DFT results

formula, symmetry, case, functional, remark, cell volume per atom [Å³ per atom], observed
SnSi2, #119, (110)-plane biaxial strain: -1.6%, DFT-PBEsol, -, 24.0, -
AlInGa6Sb8, #216, (110)-plane biaxial strain: +1%, PET-OMat-S (machine-learned potential), -, 31.3, -
zinc blende MgTe, -, -, DFT-PBEsol, -, 33.4, MgTe (P63mc): volume = 33.00 Å³/atom (diffraction)
Cd4STe3, #25, -, DFT (r2SCAN), -, 32.5, -
NdCrO3, #221, -, MACE-MPA-0 (machine-learned potential), not the ground state, 11.9, volume = 11.77 Å³/atom (diffraction)
LaCoO3, #74, (010)-plane biaxial strain: -1.5%, DFT-PBEsol, -, 10.8, unstrained LaCoO3 (Pm-3m): volume = 11.15 Å³/atom (diffraction)
W2MoSi6, #21, (001)-plane biaxial strain: +1%, DFT-PBEsol, -, 13.5, -
Rb4TiPtBr12, P-3m1, +1.6% biaxial strain in the (0001) plane, CHGNet 0.3.0+D3(BJ) (machine-learned potential), -, 31.1, -
Th2BiN2, #139, at 4 GPa, optB86b-vdW, -, 21.9, Th2BiN2 (I4/mmm) at ambient pressure: volume = 22.62 Å³/atom (diffraction)
Li2PdIn, F-43m, +2% uniaxial strain along [111], revPBE, -, 17.1, -
Cs2ClBr, #99, (001)-plane biaxial strain: -1%, PET-OMAD-S (machine-learned potential), -, 35.3, -
Y2AlSi2, Immm, +0.75% biaxial strain in the (001) plane, PET-OMat-S (machine-learned potential), -, 20.7, unstrained Y2AlSi2 (Immm): volume = 20.17 Å³/atom (diffraction)
HfWO5, #31, -, PET-OMat-S (machine-learned potential), -, 14.6, -
B3 AlAs, -, (001)-plane biaxial strain: +0.75%, DFT (r2SCAN), -, 23.1, unstrained AlAs (F-43m): volume = 22.67 Å³/atom (diffraction)
Ni, #225, -, DFT (LDA), -, 10.0, volume = 10.94 Å³/atom (diffraction)
ZrS, #194, -, SevenNet-l3i5 (machine-learned potential), -, 17.9, ZrS (P4/nmm): volume = 19.88 Å³/atom (diffraction)
LiBSe2, #8, at 20 GPa, PET-OMat-S (machine-learned potential), -, 14.1, -
MgZnO2, P3m1, P3m1 order with 12% unlike pairs, SevenNet-0 (machine-learned potential), -, 12.3, -
CdSnO2, P4/nmm, at 3 GPa, rev-vdW-DF2, -, 15.3, -
ScGaGeSiO7, #1, (001)-plane biaxial strain: -1%, MACE-MPA-0 (machine-learned potential), -, 11.6, -
AgLiCu2Te2, #164, -, WC, -, 19.0, -
cubic Li2S, -, (110)-plane biaxial strain: +3.6%, DFT-PBE, -, 16.3, unstrained Li2S (Fm-3m): volume = 15.62 Å³/atom (diffraction)
HfTaNb2N4, #10, at 2.5 GPa, LAK, -, 11.1, -
NiPt6Ge, #123, -, SevenNet-0 (machine-learned potential), -, 15.0, -
Mg3ZnO4, #221, (001)-plane biaxial strain: +1.6%, SCAN, -, 9.5, -
CoAgCu2, #123, -, PET-OMat-S (machine-learned potential), -, 13.1, -
cubic PbTiO3, #221, -, SevenNet-l3i5 (machine-learned potential), -, 12.5, "PbTiO3 (P4mm): volume = 12.68 Å³/atom (298 K, diffraction)"
HfSi4CGe4, R3m, at 7.5 GPa, DFT-PBEsol, -, 17.1, -
AlYLu2O6, #155, -, DFT-PBEsol, -, 13.0, -
HfO2, #29, -1.6% [010] uniaxial strain, DFT-PBE, -, 11.2, unstrained HfO2 (P21/c): volume = 11.53 Å³/atom (diffraction)
SnSi5C6, #156, +1.6% [0001] uniaxial strain, GFN1-xTB (tight binding), -, 11.7, -
Li2TaNbO6, #146, "ordered, space group R3, 100% unlike pairs", MACE-MPA-0 (machine-learned potential), -, 11.0, -